Simulation summary

When dicopper tin trisulfide (Fdd2) is calculated with r2SCAN meta-GGA, the atomic volume is 20.0 Å³/atom. Experiment gives Cu2SnS3 (Cc) a volume of 20.11 Å³/atom (diffraction).